DFT results

WC run on Sr2Si2S3O3 [Fmmm] finished: near-Fermi-level density of states (DOS, window half-width ≈ 0.4 eV) = 0.198 states/eV per atom
HSE06 hybrid DFT run on EuRu2As2 (europium ruthenium arsenide) [I4/mmm, No. 139] finished: net magnetic moment μ = 1.40 Bohr magnetons per atom; vs experimental value: saturation moment per atom 1.352 μB (polycrystal, 2 K, SQUID magnetometry in 10 kOe)
N12-SX run on CdHg2S2Se (010) surface [Cmc2_1, No. 36], 10.9-Å-thick slab finished: ionisation energy = 5.91 eV
GGA-PBEsol run on KCrS2 (potassium chromium sulfide) [P-3m1, No. 164], (10-10) face, 9.3-Å-thick slab finished: net magnetic moment μ = 0.75 Bohr magnetons per atom
r2SCAN meta-GGA run on Ti-Al compound Ti4Al3 [P6_3/m, No. 176], (0001) face, 4.5-Å-thick slab finished: surface energy = 1.88 J m⁻²
N12 run on Fr4OCl2 [I4/mmm], (100) surface, 11.6 Å film finished: ionisation energy = 1.85 eV
mBJ run on La3SeO3 [R-3], N substituting for O, 16.7% N (remark: doubtful) finished: theoretical maximum gap around the Fermi energy = 1.658 eV
r²SCAN+D4 run on Zn3STe2 [P6_3mc, No. 186], neutral S on the Te site (site 1 of 2), 36-atom cell, μi = μi(pure element) (remark: doubtful: it includes the strain energy of another functional's geometry) finished: formation energy = -0.73 eV
rev-vdW-DF2 run on HfSn3SSe7 [P3m1, No. 156], Se-site Sb (site 4 of 7), substituted fraction x = 1/21 (remark: doubtful: the moment doesn't fit the electron count, so bands are partly filled on this k-mesh) finished: total spin moment ms of the cell = 0.738 μB, maximum local spin moment = 0.110 μB
HSE06 hybrid DFT run on Sc3Ga3Al2N8 [P-4], neutral Ga-on-Sc antisite (site 1 of 2), 32-atom cell, from the pure elements (remark: doubtful: it includes the strain energy of another functional's geometry) finished: formation energy = 2.24 eV
r2SCAN meta-GGA run on Sr-Cu compound Sr2Cu [I4/mcm, No. 140], (101) face, 10.3-Å-thick slab (remark: doubtful: the cells may differ in a second way, such as a distortion that only some of them made, so their differences needn't come from the stated change) finished: electron work function = 2.53 eV
r2SCAN meta-GGA run on In6Al2P5As3 [P1], N substituting for P (site 3 of 5), 1 in 10 finished: substitution energy = 1.25 eV